Q: What does vdW-DF-cx give for Th3P4-type Nd3Te4?
A: The lattice constant a is 9.418 Å.
As measured, Nd3Te4 (I-43d) has a = 9.43 Å (diffraction).

Q: What does r²SCAN+rVV10 give for B2 YMg [Pm-3m, cubic]?
A: The lattice constant a is 3.804 Å.
Experiment gives it a = 3.789 Å (diffraction).

Q: What does PBEsol give for B1 gadolinium monoarsenide?
A: The lattice constant a is 5.806 Å.
Measurements on GdAs (Fm-3m) find a = 5.854 Å.

Q: What does r2SCAN give for Pb5S2I6 [C2/m, monoclinic]?
A: The lattice constant a is 14.747 Å, the lattice constant b is 4.491 Å, the lattice constant c is 14.882 Å and the cell angle β is 98.49 degrees.
Experimentally, it has a = 14.338, b = 4.437, c = 14.552 Å (single crystal, single-crystal X-ray diffraction, on the paper's own axes).